DFT results

According to PBE+D3, monoclinic Bi4O3(BO3)2 in P21/c, No. 14 has a volume of 14 Å³/atom. Experimentally, it has a volume of 13.55 Å³/atom (diffraction).

According to r2SCAN+rVV10, titanite-type CaSi2O5 has a volume of 10 Å³/atom. When CaSi2O5 (C2/c) is measured, the volume is 10.00 Å³/atom (diffraction).

According to SCAN, monoclinic Ga4SnS7 in Pc, No. 7 has a volume of 23 Å³/atom. Experiment gives it a volume of 22.91 Å³/atom (293 K, diffraction).

At the HSE06 level, rock-salt zirconium nitride shows a volume of 12 Å³/atom. When it is measured, the volume is 11.99 Å³/atom (diffraction).

According to BLYP, D8₈ Mn5Si3 has a volume of 13 Å³/atom. As measured, Mn5Si3 (P63/mcm) has a volume of 12.44 Å³/atom (diffraction).

At the vdW-DF-cx level, Ba3Gd2P4S16 in Pbcn shows a volume of 24 Å³/atom. As measured, Ba3Gd2P4S16 (Pbcn) has a volume of 24.87 Å³/atom (293 K, diffraction).

According to r2SCANh, orthorhombic BaFeF4 in Cmc21, No. 36 has a volume of 15 Å³/atom. In the lab, BaFeF4 (Cmc21) shows a volume of 15.33 Å³/atom (diffraction).

According to r2SCAN+D3, CoNb2O6 in Pbcn has a volume of 11 Å³/atom. In the lab, it shows a volume of 11.32 Å³/atom (diffraction).

According to vdW-DF2, tetragonal Ta5Ge3 in I4/mcm, No. 140 has a volume of 18 Å³/atom.

According to PBEsol, olivine cadmium orthogermanate has a volume of 14 Å³/atom. Measurements on Cd2GeO4 (Pnma) find a volume of 13.54 Å³/atom (diffraction).

According to r2SCAN, BaZnOS in Cmcm has a volume of 20 Å³/atom. Measurements on it find a volume of 19.47 Å³/atom (240 K, diffraction).

According to r2SCAN+rVV10, monoclinic CeWO4Cl in Pc, No. 7 has a volume of 16 Å³/atom. In experiments on it, the volume is 15.78 Å³/atom (298 K, diffraction).

At the optB86b-vdW level, long-period superstructure epsilon-Cu3Sn shows a volume of 14 Å³/atom. When it is measured, the volume is 14.29 Å³/atom (293 K, diffraction).

At the AM05 level, cubic cesium (Cs) in Im-3m, No. 229 shows a volume of 118 Å³/atom. Experiment gives Cs (Im-3m) a volume of 111.66 Å³/atom (78 K, diffraction).

According to BLYP, LiNbO3-type lithium tantalate has a volume of 11 Å³/atom. When LiTaO3 (R3c) is measured, the volume is 10.56 Å³/atom (diffraction).

At the PBE+D3 level, orthorhombic cesium tetrachloromercurate (Cs2HgCl4) in Pnma, No. 62 shows a volume of 36 Å³/atom. In experiments on Cs2HgCl4 (Pnma), the volume is 35.76 Å³/atom (295 K, diffraction).

According to revTPSS, B2 zirconium cobalt has a volume of 16 Å³/atom. Measurements on ZrCo (Pm-3m) find a volume of 16.29 Å³/atom (diffraction).

At the PBE level, sulvanite Cu3NbSe4 in P-43m shows a volume of 23 Å³/atom.

At the MS2 level, orthorhombic Ba2BiInSe5 in Cmc21, No. 36 shows a volume of 31 Å³/atom. When Ba2BiInSe5 (Cmc21) is measured, the volume is 30.29 Å³/atom (293 K, diffraction).

At the revPBE+D3 level, orthorhombic RbCu2VS4 in Ama2, No. 40 shows a volume of 21 Å³/atom. As measured, RbCu2VS4 (Ama2) has a volume of 22.71 Å³/atom (293 K, diffraction).

At the optB86b-vdW level, chalcopyrite LiInTe2 in I-42d shows a volume of 33 Å³/atom.

According to vdW-DF-cx, Nb5Si3 in I4/mcm has a volume of 16 Å³/atom. In the lab, Nb5Si3 (I4/mcm) shows a volume of 16.03 Å³/atom (diffraction).

At the vdW-DF3-opt2 level, orthorhombic CsPbBr3 in Pnma (remark: it relaxed far from the starting structure) shows a volume of 39 Å³/atom. When CsPbBr3 (Pnma) is measured, the volume is 39.83 Å³/atom (diffraction).

At the vdW-DF2 level, CaTaO2N in Pmc21 shows a volume of 13 Å³/atom.

According to PBE, Nb4AlC3 MAX phase has a volume of 13 Å³/atom.

At the RPBE level, tetragonal La5Si3 in I4/mcm, No. 140 shows a volume of 29 Å³/atom. Measurements on it find a volume of 28.05 Å³/atom (diffraction).

According to r2SCANh, EuO in Fm-3m has a volume of 16 Å³/atom. Measurements on EuO (Fm-3m) find a volume of 17.01 Å³/atom (diffraction).

At the PET-OMATPES (a learned potential that was trained on r2SCAN), at its own relaxed structure and not DFT's level, MnP-type IrSi in Pnma shows a volume of 14 Å³/atom. When it is measured, the volume is 13.99 Å³/atom (diffraction).

According to r2SCAN0, L12 LaPd3 in Pm-3m, No. 221 has a volume of 18 Å³/atom. Experimentally, LaPd3 (Pm-3m) has a volume of 18.89 Å³/atom (diffraction).

According to optB88-vdW, cubic GaMo4S8 in F-43m, No. 216 has a volume of 18 Å³/atom. Experimentally, GaMo4S8 (F-43m) has a volume of 17.77 Å³/atom (diffraction).

According to HSE06, B2 HfCo in Pm-3m has a volume of 16 Å³/atom. In the lab, it shows a volume of 15.84 Å³/atom (diffraction).

According to r2SCAN, BaZnF4 in Cmc21 has a volume of 15 Å³/atom. As measured, it has a volume of 14.93 Å³/atom (290 K, diffraction).